DFT results

CsCl-type TiZn by MACE-MPA-0 (machine-learned potential) -> Hill shear modulus 53.95 GPa, VRH Young's modulus 138.6 GPa, c11 131.6 GPa, c12 95.08 GPa, c44 107.1 GPa, Poisson's ratio (Voigt–Reuss–Hill average) 0.285
Sc2GaN3 (I4/mmm, No. 139) by PBE -> Hill shear modulus 133.8 GPa, VRH Young's modulus 326.2 GPa, c11 391.1 GPa, c12 54.38 GPa, c13 130.8 GPa
GaAl2As3 (P3m1, No. 156) by PET-MAD-S 1.6 (machine-learned potential) -> Hill shear modulus 39.91 GPa, VRH Young's modulus 99.94 GPa
TiNbGe2Si2 (C2, No. 5) by MACE-MPA-0 (machine-learned potential) -> Hill shear modulus 111.5 GPa, VRH Young's modulus 275.3 GPa, Poisson's ratio (Voigt–Reuss–Hill average) 0.234, longitudinal wave velocity of the polycrystalline aggregate 7.212 km s⁻¹, isotropic aggregate V_S 4.249 km s⁻¹, elastic Debye temperature θ_D 564.3 K
HfZrTa2W2 (Pmma, No. 51) by PET-OMAD-S (machine-learned potential) -> Hill shear modulus 47.35 GPa, VRH Young's modulus 130.2 GPa
MnAl3N (P4/mmm, No. 123) by SevenNet-l3i5 (machine-learned potential) (remark: doubtful: it relaxed to a cell whose proportions differ from the given one's by over 8%) -> Hill shear modulus 12.80 GPa, VRH Young's modulus 36.33 GPa, c11 165.3 GPa, c12 69.58 GPa, c13 57.89 GPa, c33 66.77 GPa
wurtzite aluminum phosphide (P6_3mc, No. 186) by RPBE+D3 -> Hill shear modulus 45.98 GPa, VRH Young's modulus 117.1 GPa, c11 153.1 GPa, c12 59.38 GPa, c13 42.36 GPa
Ag3NbS4 (P-43m, No. 215) by MACE-MPA-0 (machine-learned potential) -> Hill shear modulus 10.92 GPa, VRH Young's modulus 28.15 GPa, c11 47.19 GPa, c12 9.67 GPa, c44 7.48 GPa, Poisson's ratio (Voigt–Reuss–Hill average) 0.288
KInSn (F-43m) by PET-MAD-S 1.6 (machine-learned potential) -> Hill shear modulus 13.79 GPa, VRH Young's modulus 35.23 GPa, c11 53.67 GPa, c12 12.75 GPa, c44 10.53 GPa, Poisson's ratio (Voigt–Reuss–Hill average) 0.278
ordered Pd2Ge0.5Si0.5 (C2/m, No. 12) by MACE-MPA-0 (machine-learned potential) -> Hill shear modulus 38.03 GPa, VRH Young's modulus 104.6 GPa, Poisson's ratio (Voigt–Reuss–Hill average) 0.375, longitudinal wave velocity of the polycrystalline aggregate 4.451 km s⁻¹, isotropic aggregate V_S 1.989 km s⁻¹, elastic Debye temperature θ_D 270.0 K
TaNb3As2Bi2 (Pmm2, No. 25) by PET-OMat-S (machine-learned potential) -> Hill shear modulus 62.81 GPa, VRH Young's modulus 162.9 GPa, Poisson's ratio (Voigt–Reuss–Hill average) 0.297, longitudinal wave velocity of the polycrystalline aggregate 4.587 km s⁻¹, isotropic aggregate V_S 2.466 km s⁻¹, elastic Debye temperature θ_D 298.8 K
Ga3Al2P2Sb3 (R3m, No. 160) by PET-OMAD-S (machine-learned potential) -> Hill shear modulus 30.02 GPa, VRH Young's modulus 77.17 GPa, c11 104.4 GPa, c12 40.52 GPa, c13 33.31 GPa, c33 116.9 GPa
CaBeO4 (P2_1/c, No. 14) by MACE-MPA-0+D3(BJ) (machine-learned potential) -> Hill shear modulus 48.71 GPa, VRH Young's modulus 128.4 GPa, highest phonon frequency at q = 0 for the cell used in the calculation 758.9 cm^-1, Poisson's ratio (Voigt–Reuss–Hill average) 0.318, longitudinal wave velocity of the polycrystalline aggregate 7.505 km s⁻¹, isotropic aggregate V_S 3.874 km s⁻¹
diamond cubic Si (Fd-3m) by PBE -> Hill shear modulus 62.11 GPa, VRH Young's modulus 151.1 GPa, c11 152.5 GPa, c12 56.69 GPa, c44 73.89 GPa; vs lab value: shear modulus = 66.6 GPa (isotropic aggregate from single-crystal elastic data), Young's modulus = 160 GPa (roughly), C11 = 166 GPa (single crystal, 300 K), C12 = 64 GPa (cubic, single crystal, 298 K), C44 = 79.6 GPa (single crystal, 298 K, adiabatic)
arsenic trichloride (P2_12_12_1, No. 19) by MACE-MPA-0+D3(BJ) (machine-learned potential) -> Hill shear modulus 2.43 GPa, VRH Young's modulus 6.37 GPa, Poisson's ratio (Voigt–Reuss–Hill average) 0.310
WTiAl10 (P312, No. 149) by PET-OMat-S (machine-learned potential) -> Hill shear modulus 76.35 GPa, VRH Young's modulus 184.7 GPa, c11 187.2 GPa, c12 56.10 GPa, c13 63.30 GPa, c33 218.2 GPa
rock-salt CoO (Fm-3m) by rigid-ion Morse (force field) (remark: not the ground state) -> Hill shear modulus 94.48 GPa, VRH Young's modulus 236.7 GPa, c11 264.0 GPa, c12 107.1 GPa, c44 106.9 GPa, Poisson's ratio (Voigt–Reuss–Hill average) 0.253; vs lab value: shear modulus = 72.18 GPa (rock salt, single crystal, 303 K, Hill average from single-crystal constants, ultrasonic pulse), Young's modulus = 170 GPa, C11 = 261.23 GPa (single crystal, 298 K), C12 = 143.6 GPa, C44 = 84 GPa (NaCl structure, single crystal), Poisson's ratio = 0.332 (cubic, polycrystal, 293 K)
Na4Au2CSe (Amm2, No. 38) by PET-OMAD-S (machine-learned potential) -> Hill shear modulus 10.11 GPa, VRH Young's modulus 27.80 GPa
NiCu7 (Fm-3m, No. 225) by PET-OMat-S (machine-learned potential) -> Hill shear modulus 55.53 GPa, VRH Young's modulus 148.5 GPa, c11 190.2 GPa, c12 133.1 GPa, c44 86.44 GPa
ordered Si0.5Ge0.5 (Pmma, No. 51) by GFN1-xTB (tight binding) -> Hill shear modulus 38.49 GPa, VRH Young's modulus 99.02 GPa, Poisson's ratio (Voigt–Reuss–Hill average) 0.286, empirical-model Hv 5.812 GPa, longitudinal wave velocity of the polycrystalline aggregate 5.960 km s⁻¹, isotropic aggregate V_S 3.260 km s⁻¹
CsYAl8 (C2/m, No. 12) by PET-OMAD-S (machine-learned potential) -> Hill shear modulus 26.37 GPa, VRH Young's modulus 68.07 GPa
cubic perovskite calcium titanate, 2.5 GPa by PET-OMat-S (machine-learned potential) -> Hill shear modulus 104.8 GPa, VRH Young's modulus 264.4 GPa, c11 347.7 GPa, c12 103.6 GPa, c44 94.59 GPa, Poisson's ratio (Voigt–Reuss–Hill average) 0.262; vs lab value: CaTiO3 (perovskite, Pnma) at ambient pressure: shear modulus = 104 GPa, Poisson's ratio = 0.25
K2WAgCl6 (Fm-3m, No. 225) by PET-MAD-S 1.6 (machine-learned potential) -> Hill shear modulus 9.92 GPa, VRH Young's modulus 26.97 GPa, c11 56.54 GPa, c12 19.68 GPa, c44 6.38 GPa
Cu4AlGa3O8 (P-3m1, No. 164) by SevenNet-l3i5 (machine-learned potential) -> Hill shear modulus 58.89 GPa, VRH Young's modulus 157.1 GPa, c11 221.5 GPa, c12 79.75 GPa, c13 108.4 GPa, c33 485.0 GPa
Y6ScGaN8 (P2/m, No. 10) by PET-OMAD-S (machine-learned potential) -> Hill shear modulus 99.69 GPa, VRH Young's modulus 249.5 GPa, Poisson's ratio (Voigt–Reuss–Hill average) 0.252, longitudinal wave velocity of the polycrystalline aggregate 7.119 km s⁻¹, isotropic aggregate V_S 4.101 km s⁻¹, elastic Debye temperature θ_D 572.1 K
BiIn (P4/mmm, No. 123) by PET-OMAD-S (machine-learned potential) -> Hill shear modulus 8.30 GPa, VRH Young's modulus 23.50 GPa, Poisson's ratio (Voigt–Reuss–Hill average) 0.416, longitudinal wave velocity of the polycrystalline aggregate 2.468 km s⁻¹, isotropic aggregate V_S 0.936 km s⁻¹, elastic Debye temperature θ_D 103.7 K; vs lab value: BiIn (P4/nmm): Debye temperature = 139.8 K (calorimetric, low-temperature specific heat)
ScInO3 (R3c) by MACE-MPA-0 (machine-learned potential) -> Hill shear modulus 71.39 GPa, VRH Young's modulus 186.7 GPa, c11 274.4 GPa, c12 134.2 GPa, c13 103.9 GPa, c33 234.2 GPa
Hg4SeTe2S (P1, No. 1) by Stillinger-Weber (force field) -> Hill shear modulus 16.53 GPa, VRH Young's modulus 44.61 GPa, highest phonon frequency at q = 0 for the cell used in the calculation 328.5 cm^-1, energy relative to the Pm ordering with 46% unlike pairs 1.429 meV atom⁻¹
Fe3CoNi8 (Pmmm, No. 47) by MEAM (force field) -> Hill shear modulus 92.84 GPa, VRH Young's modulus 239.3 GPa
Zn4SSeTe2 (Pm, No. 6) by SevenNet-0 (machine-learned potential) -> Hill shear modulus 13.62 GPa, VRH Young's modulus 37.42 GPa, Poisson's ratio (Voigt–Reuss–Hill average) 0.373, longitudinal wave velocity of the polycrystalline aggregate 3.641 km s⁻¹, isotropic aggregate V_S 1.638 km s⁻¹, elastic Debye temperature θ_D 186.5 K
Fe2PtPdNi4 (Pmmm, No. 47) by PET-OMat-S (machine-learned potential) -> Hill shear modulus 87.14 GPa, VRH Young's modulus 222.6 GPa
CoPdNi (P3m1, No. 156) by MACE-MPA-0 (machine-learned potential) -> Hill shear modulus 87.51 GPa, VRH Young's modulus 227.3 GPa, c11 319.7 GPa, c12 139.2 GPa, c13 105.8 GPa, c33 351.6 GPa